Compound  Space group  Case  Method  Remark  Result  expt.
C₁₂N₂F₁₀(201) slab  #15  -  r2SCAN+rVV10  -  surface formation energy 0.1 J/m^2  -
Hf2IrAl8  P4/mmm  -  r2SCAN, from the Fermi surface  -  average plasma frequency ωp 4.89 eV  -
Bi2Ge2Se5  P-3m1  -  vdW-DF-cx  -  net spin moment 0.0 μ_B/atom  -
CdZnSe₂(110) slab  #122  -  DFT-r2SCAN  -  surface formation energy 0.4 J/m^2  -
Ni(ClO₄)₂  #148  -  r2SCAN+U+rVV10  -  exfoliation energy 12.1 meV/Å^2  -
InRe₄C₁₄O₁₄I₃  #2  -  r2SCAN+rVV10  -  atomic volume 20 Å3/atom  InRe4C14O14I3 (C2/c): volume = 19.34 Å³/atom (diffraction)
MgMo2O4  Fd-3m  (311) surface  r2SCAN+U+rVV10  may be polar  surface formation energy 2.0 J/m^2  -
NbW₅  #65  interstitial helium  DFT-r2SCAN  -  relaxation volume of one He interstitial 6.2 Å3; ΔM_tot of the cell on adding one He atom 0.00 μB  -